DFT results

When AlP (F-43m) is measured, the density is 2.4 g/cm³ (cubic, 300 K) and a = 5.463 Å (zincblende, 300 K).
Q: What does GGA-PBE give for zinc-blende AlP (F-43m)?
A: The density is 2.307 g/cm³, the mean distance to the nearest neighbour is 2.384 Å, the lattice constant a is 5.506 Å and the mean distance from the Al site to its 4 nearest neighbours is 2.384 Å.

Task: estimate the PET-MAD-S 1.6+D3(BJ) (machine-learned potential) result for tetragonal Ga4AlAs5 (I-4).
Answer: lowest optical phonon at the zone centre (negative if imaginary) 92.02 cm⁻¹

Task: estimate the GW (G0W0@PBE) result for MgH4ZnO4 (P2/m) (+2.4% biaxial strain in the (100) plane).
Answer: computed smallest direct gap 5.539 eV

Measurements on unstrained SrFeO2 (P4/mmm) find an ordered moment of 3.6 μB (for Fe, 10 K, neutron powder diffraction).
Task: estimate the GGA-PBEsol result for tetragonal SrFeO2 (P4/mmm) (on the lattice of CaFeO2).
Answer: density of states within about 0.2 eV of the Fermi level 0.458 states/eV per atom, mean Fermi velocity 3.585 10⁵ m/s, spin polarisation near the Fermi level -60.90 % and largest spin moment on one atom 2.781 μB